Compound, Space group, Case, Theory, Remark, Calculated band-gap energy [eV], expt.
scheelite-type HfSiO4, I41/a, -, hybrid DFT (HSE06), -, 6.65, HfSiO4 (amorphous): band gap 6.0 eV
Mg3Zn2S5, R3m, -, HSE12, -, 4.02, -
VWP2, Imm2, -, hybrid DFT (HSE06), -, 0.00, -
LuScZnIn, I4/mmm, -1.5% biaxial strain in the (110) plane, HISS+SOC, -, 0.00, -
Mg2NiAl3, P6_3/mmc, -, HISS+SOC, -, 0.00, -
BSi2Sb, I-42d, -, DFT-PBEsol, -, 0.00, -
Ti3Pd5, P4/mmm, +1.5% biaxial strain in the (001) plane, DFT (r2SCAN), -, 0.00, -
BiGaO3, Cm, at 3 GPa, hybrid DFT (HSE06), -, 3.24, -
CaMg2S3, P-3m1, -, OFR2, -, 2.95, -
TaNb2Cu6In3, Cmmm, -, HISS, -, 0.00, -
Pd4PtAg4, I4/mmm, -1% uniaxial strain along [001], hybrid DFT (HSE06), -, 0.00, -
LiAgSr2As2, P-4m2, -, WC, doubtful: the gap is so narrow that the bands may be crossed or inverted, 0.03, -
MgTaIr2, P4/mmm, -, hybrid DFT (HSE06), -, 0.00, -
SnPbGe4S2Te4, Cm, -, hybrid DFT (HSE06), -, 0.85, -
BiAlO2S, P4mm, -, DD-RSH-CAM, -, 3.45, -
SrAu2AgAl2, C2/m, -, hybrid DFT (HSE06), -, 0.00, -
KTaAs2, I-42d, -, HISS, -, 1.24, -
zircon-type yttrium arsenate, I4_1/amd, -, DD-RSH-CAM, -, 7.90, -
Y2S2Se, R-3m, -, GLLB-SC, -, 4.17, -
C2H6Zn, P2_1/c, at 2 GPa, DFT (LDA), -, 3.99, -
MgZnS2, P-4m2, -1% biaxial strain in the (001) plane, DD-r2SCANH, -, 4.53, -
W2Se3Te, Cm, -, HSE06+D3(BJ), -, 1.17, -
AgNCO, P2_1/m, +1% biaxial strain in the (001) plane, HISS, -, 5.15, -
Co7Ag, Fm-3m, on the lattice of Co7Cu, hybrid DFT (HSE06), -, 0.00, -
Mg2LaCu2, I4/mmm, -, hybrid DFT (HSE06), -, 0.00, -
HfZrIn, I4mm, -, hybrid DFT (HSE06), -, 0.00, -
Mg3Ti2Ru, P4/mmm, on the lattice of Mg3Sc2Ru, DFT-PBEsol, -, 0.00, -
Cu2InGaTe4, I-4, at 8 GPa, HSEsol, -, 1.62, "Cu2InGaTe4 (alloy, I-42d): band gap 1.27 eV (film, optical absorption)"
WMoRuNi, P-1, -, DFT (LDA), -, 0.00, -
orthorhombic LaYO3, Pnma, at 9 GPa, B3LYP, -, 6.69, -
BeHgMnSe3, Imm2, -, hybrid DFT (HSE06), not the ground state, 1.29, -
Na2YBiTe2Se2, P2/m, -, DFT (r2SCAN), -, 2.01, -